{"compound": "Mg2AgGeTe4", "space_group": "I-42m", "system": "V_Ge^0, 32-atom simulation cell", "method": "LDA", "mean density of states in a window of roughly ±0.4 eV centred on EF [states/eV per atom]": 0.201}
{"compound": "ordered Sn0.25Ge0.75", "space_group": "Cmcm", "method": "HSE06", "mean density of states in a window of roughly ±0.2 eV centred on EF [states/eV per atom]": 0.011}
{"compound": "BiTaO4", "space_group": "P-1", "system": "Zr substituting for Ta (site 2 of 2), 1 in 4", "method": "HSE06", "calculated largest Eg near the Fermi energy [eV]": 2.864, "calculated HOMO-LUMO energy gap ΔEHL [eV]": 0.828, "total spin moment per cell [μB]": 1, "maximum spin magnetic moment on a single atom [μB]": 0.237, "lab value": "undoped BiTaO4 (P-1): band gap 2.77 eV (powder, UV-visible diffuse reflectance)"}
{"compound": "Au2Ag (100)", "space_group": "Cmcm", "system": "d_slab = 4.1 Å", "method": "HSE06", "E_vac − EF [eV]": 4.75}
{"compound": "In2Ga3As3Sb2", "space_group": "Imm2", "method": "HSE06", "remark": "doubtful: it includes the strain energy of another functional's geometry", "formation enthalpy [eV per atom]": -0.31}
{"compound": "2H-CuAlO2", "space_group": "P63/mmc", "system": "(10-10) surface, 9.9 Å film", "method": "HSE06", "calculated E_gap [eV]": 2.86}
{"compound": "NaFe2BiO6", "space_group": "R3", "method": "r2SCAN", "a-axis lattice constant [Å]": 5.375, "length of lattice vector c [Å]": 13.06}
{"compound": "PbSbO2I", "space_group": "Cmcm", "system": "(100) surface, 11.5 Å film", "method": "PBEsol", "calculated E_gap [eV]": 1.24, "lab value": "bulk PbSbO2I (alloy, I4/mmm): band gap 2.48 eV (UV/Vis diffuse reflectance)"}
{"compound": "Ir7NiSn3Ge", "space_group": "Cm", "method": "HSE06", "calculated E_gap [eV]": 0.00}
{"compound": "ordered SnTe0.25S1.75", "space_group": "P3m1", "system": "atomically thin sheet, 1L", "method": "GW (G0W0 from r2SCAN)", "calculated minimum direct energy gap [eV]": 2.457}
{"compound": "Ca3Cu8Ga3", "space_group": "P-1", "system": "Cu_Ca^0 (15-fold site), 28-atom simulation cell", "method": "LDA", "mean density of states in a window of roughly ±0.4 eV centred on EF [states/eV per atom]": 0.391}
{"compound": "BaCaPd10", "space_group": "Pmmm", "system": "neutral Pd vacancy (site 3 of 5), 24-atom cell, from the pure elements", "method": "r2SCAN", "ΔEf [eV]": 0.96}
{"compound": "Zr2Pt3S5Se5", "space_group": "P3m1", "system": "Se_i^0, 45-atom supercell, referenced to the pure elements", "method": "optB88-vdW", "remark": "doubtful: it includes the strain energy of another functional's geometry", "ΔEf [eV]": 1.95}
{"compound": "LaNiCuGa", "space_group": "R3m", "method": "r2SCAN", "atomic volume [Å³/atom]": 18.9}
{"compound": "ordered Ge0.625Si0.375", "space_group": "P-4m2", "system": "In_Ge (site 3 of 3), 1-in-20 replacement", "method": "HSE06", "remark": "doubtful: it includes the strain energy of another functional's geometry", "substitution energy [eV]": 1.04}
{"compound": "Li2CaHfF8", "space_group": "I-4", "system": "O substituting for F (next to 1 Hf and 1 Li), 1 in 32", "method": "PBEsol", "total spin moment per cell [μB]": 1, "maximum spin magnetic moment on a single atom [μB]": 0.770}
{"compound": "VMo2", "system": "(010)-oriented film, ~11 Å thick ({110} of the parent cubic lattice)", "method": "PBEsol", "E_vac − EF [eV]": 4.65}
{"compound": "VAu6Cu", "space_group": "Pmmm", "method": "HSE06", "mean density of states in a window of roughly ±0.4 eV centred on EF [states/eV per atom]": 0.331, "maximum spin magnetic moment on a single atom [μB]": 2.646}
{"compound": "CaNiSb2 (100)", "space_group": "P4/nmm", "system": "d_slab = 10.8 Å", "method": "HSE06", "remark": "doubtful", "mean density of states in a window of roughly ±0.2 eV centred on EF [states/eV per atom]": 0.489}
{"compound": "SrZnGa", "space_group": "P6_3/mmc", "system": "Ag_Zn, 1-in-8 replacement", "method": "HSE06", "mean density of states in a window of roughly ±0.4 eV centred on EF [states/eV per atom]": 0.522}
{"compound": "monoclinic zinc diarsenide (001)", "system": "d_slab = 3.9 Å", "method": "r2SCAN", "E_surf [J/m^2]": 0.53}
{"compound": "Zr2Ni7", "space_group": "C2/m", "system": "(001) surface, 6.0 Å film", "method": "PBEsol", "E_surf [J/m^2]": 2.48}
{"compound": "InHBr", "space_group": "C2/m", "system": "(110) surface, 12.7 Å film", "method": "LDA", "remark": "doubtful: it includes the strain energy of another functional's geometry", "E_surf [J/m^2]": 0.17}
{"compound": "MgSc2Pd3", "space_group": "P4/mmm", "method": "PBEsol", "mean density of states in a window of roughly ±0.2 eV centred on EF [states/eV per atom]": 0.530}